Calculated properties

In the lab, GaF3 (R-3c) shows a bulk modulus of 28 GPa (powder, angle-dispersive X-ray diffraction up to 10 GPa). r2SCAN+U gives GaF3 [R-3c] a bulk modulus of 43 GPa. r2SCAN+rVV10 predicts that Li2BeGeO4 [C2221] has a density of 3.48 g/cm³, an energy above competing phases of 16 meV/atom and a cohesive energy of 5.21 eV/atom. HSE06 predicts that K2TcOCl4 [P4/mmm] has a theoretical least direct gap of 2.19 eV. HSE06 predicts that monoclinic Li2ZnO2 [P21/c] has a theoretical least direct gap of 4.40 eV. PBE gives A15 Mo3Sn [Pm-3n] a shear modulus of 102 GPa and a Young's modulus of 264 GPa. r2SCAN+rVV10 predicts that monoclinic NaFe4S4 [P2/m] has a largest atomic moment of 3.07 μB and a magnetisation of 0.00 T. r2SCAN+D3 predicts that GdCuS2 [P21/c] has a density of 6.38 g/cm³ and an energy above competing phases of -30 meV/atom. r2SCAN+U predicts that orthorhombic KNaNiF5 [Pmmm] has a formation energy of -2.49 eV/atom.